First-principles data

* AlBAs2 (space group P-6m2, hexagonal): PBE+D3(BJ) (remark: doubtful) shear modulus (Hill average) 21.54 GPa, Young's modulus (Hill average) 55.57 GPa, elastic constant C11 194.2 GPa, elastic constant C12 114.7 GPa, elastic constant C13 7.77 GPa, elastic constant C33 14.79 GPa
* CdPtF6 (space group R-3): HSE06@PBE calculated smallest direct gap 4.357 eV
* ordered WS0.25Se1.75 (space group P3m1, trigonal), (0001) biaxial strain, ε = +1.2%: PBE+D3(BJ) electron effective mass 0.47 electron masses
* ordered In0.25Ga0.25Al0.5N (space group P3m1, trigonal), -0.5% axial strain in the [1-100] direction: PBEsol electron effective mass 0.20 electron masses
* wurtzite zinc(II) oxide, +2.4% axial strain in the [0001] direction: PBEsol lowest optical phonon at the zone centre (negative if imaginary) 88.53 cm⁻¹
* NbTa2C3 (space group I4/mmm, tetragonal): PET-OMAD-S (machine-learned potential) elastic constant C44 110.2 GPa
* tetragonal perovskite strontium zirconium oxide, +0.8% axial strain in the [001] direction: HSE06@PBE calculated smallest direct gap 5.540 eV
* Sc2LuLaO6 (space group R32, rhombohedral): MACE-MPA-0 (machine-learned potential) (remark: without LO-TO splitting) highest zone-center phonon 662 cm⁻¹
* rutile-type silicon dioxide: PBEsol lattice constant a 4.194 Å, lattice constant c 2.683 Å, density 4.228 g/cm³, mean distance to the nearest neighbour 1.768 Å, shortest distance from Si to its first shell of neighbours 1.768 Å, longest distance from Si to its first shell of neighbours 1.814 Å; vs expt.: a = 4.179, c = 2.665 Å (stishovite, 298 K, X-ray diffraction), density 4.28 g/cm³ (stishovite, calculated from X-ray cell)
* SnCuO2 (space group P4mm, tetragonal), +1.5% axial strain in the [001] direction: PW91 density of states within about 0.2 eV of the Fermi level 0.430 states/eV per atom, mean Fermi velocity 3.333 10⁵ m/s
* Sn2HfS5Se, two-dimensional structure, in-plane strain: +1.2%, biaxial: PBE0@PBE calculated band gap 2.1 eV
* WTaCN (space group Pmn21, orthorhombic): PET-MAD-S 1.6 (machine-learned potential) volume 11 Å³ per atom
* Hg3Rb5 (space group P3m1, trigonal), at the lattice parameters of Rb5Ag3: PBE density of states within about 0.2 eV of the Fermi level 0.614 states/eV per atom
* CrW3NbN5 (space group P3m1, trigonal): PET-OMat-S (machine-learned potential) lowest optical phonon at the zone centre (negative if imaginary) -35.91 cm⁻¹
* AlNiLi2O4 (space group C2/m, monoclinic), (001) biaxial strain, ε = -0.75%: SevenNet-l3i5 (machine-learned potential) volume 8 Å³ per atom
* VTaO5 (space group P2/m, monoclinic), (001) biaxial strain, ε = +3%: PBEsol volume 16 Å³ per atom; vs expt.: unstrained VTaO5 (Pnma): volume 16.19 Å³/atom (diffraction)
* Cu2Ni (space group Fm-3m, cubic): RPBE (remark: without LO-TO splitting) highest zone-center phonon 272 cm⁻¹
* ordered Ge2.5Sn0.5N4 (space group Pm, monoclinic): PBE density 5.222 g/cm³, mean distance to the nearest neighbour 1.873 Å, lattice constant a 8.215 Å, lattice constant b 3.176 Å, lattice constant c 8.298 Å, β of the conventional cell 119.3 °
* ordered Sc2OsIn0.5Al0.5 (space group Pmmm, orthorhombic): PW91 volume 19 Å³ per atom
* TaNbVC2 (space group R3m), +0.75% uniaxial strain along [0001]: PET-OMAD-S (machine-learned potential) volume 12 Å³ per atom
* ordered InSe0.5S0.5 (space group R3m, rhombohedral): LDA electron effective mass 0.09 electron masses
* ReMo2WS8 (space group Imm2, orthorhombic), (010) biaxial strain, ε = +0.8%: GFN1-xTB (tight binding) (remark: doubtful: it relaxed to a cell whose proportions differ from the given one's by over 8%) volume 18 Å³ per atom
* ordered In0.5Ga0.5As (space group Cm, monoclinic): PBE lattice constant a 21.97 Å, lattice constant b 4.225 Å, lattice constant c 7.315 Å, density 5.204 g/cm³, mean distance to the nearest neighbour 2.537 Å, β of the conventional cell 109.4 °
* ZrGeSiO6 (space group P2): MACE-MPA-0 (machine-learned potential) volume 19 Å³ per atom
* Al4Fe2Be5 (space group C2/m, monoclinic), (001) biaxial strain, ε = -1.2%: PBEsol density of states within about 0.4 eV of the Fermi level 0.376 states/eV per atom
* ordered ZnS0.5Te0.5 (space group R3m, rhombohedral): HSE06@PBE calculated smallest direct gap 1.149 eV
* TiNbHf2O8 (space group P-42m, tetragonal): PBE volume 11 Å³ per atom
* ordered Hf0.5Zr0.5S2 (space group P21/m, monoclinic): PBEsol calculated smallest direct gap 0.869 eV
* 8H-ZnS (space group P63mc), +1% biaxial strain in the (0001) plane: PBEsol lattice constant a 3.826 Å, lattice constant c 24.61 Å, density 4.149 g/cm³, mean distance to the nearest neighbour 2.325 Å, shortest distance from S to its first shell of neighbours 2.323 Å, longest distance from S to its first shell of neighbours 2.334 Å; vs expt.: unstrained ZnS (8H, P63mc): a = 3.82, c = 24.96 Å; unstrained ZnS (wurtzite, P63mc): density 4 g/cm³ (specific gravity)
* NiCo3Si8 (space group C2/m, monoclinic), +0.5% axial strain in the [010] direction: PET-OMAD-S (machine-learned potential) energy relative to the unstrained cell 0.205 meV/atom, uniaxial stress, positive in tension 1.092 GPa
* MoMnBa2O6 (space group Fm-3m, cubic), (001) biaxial strain, ε = +4.5%: RPBE largest spin moment on one atom 4.009 μB; vs expt.: unstrained MoMnBa2O6 (cubic rock-salt-ordered double perovskite, Fm-3m): ordered moment 4.04 μB (powder, for Mn, neutron diffraction)
* ordered Na2S0.5Se0.5 (space group P4/mmm, tetragonal), (001) in-plane biaxial strain of +2%, no out-of-plane cell relaxation: AM05 calculated smallest direct gap 2.216 eV